Calculated properties

## HgZnSTe (P3m1, No. 156)
SevenNet-0 (machine-learned potential) results
remark: without LO-TO splitting
highest optical phonon frequency at Γ: 249 cm-1

## Ba2LaTaO6 (R-3, No. 148), +4.5% biaxial strain in the (0001) plane, other dimensions held
r2SCAN results
remark: without LO-TO splitting
highest optical phonon frequency at Γ: 712 cm-1

## 2H delafossite CuInO2
MACE-MPA-0 (machine-learned potential) results
remark: without LO-TO splitting
highest optical phonon frequency at Γ: 638 cm-1
experiment: CuInO2 (3-layer polytype, R-3m): highest zone-centre phonon 678 cm⁻¹ (powder, Raman)

## HfZrS2Se2 (Pm, No. 6), +1.6% uniaxial strain along [010]
PET-OMat-S+D3(BJ) (machine-learned potential) results
remark: without LO-TO splitting
highest optical phonon frequency at Γ: 305 cm-1

## CsCl-type RuSi (Pm-3m, No. 221)
PET-OMat-S (machine-learned potential) results
remark: without LO-TO splitting
highest optical phonon frequency at Γ: 230 cm-1

## Ti3InN4 (Pm-3m, No. 221)
PBE results
remark: without LO-TO splitting
highest optical phonon frequency at Γ: 619 cm-1

## InGa6P2Sb5 (R3m)
SevenNet-l3i5 (machine-learned potential) results
remark: without LO-TO splitting
highest optical phonon frequency at Γ: 331 cm-1

## TiTaW2Mo4 (P4/mmm)
EAM (force field) results
remark: without LO-TO splitting
highest optical phonon frequency at Γ: 287 cm-1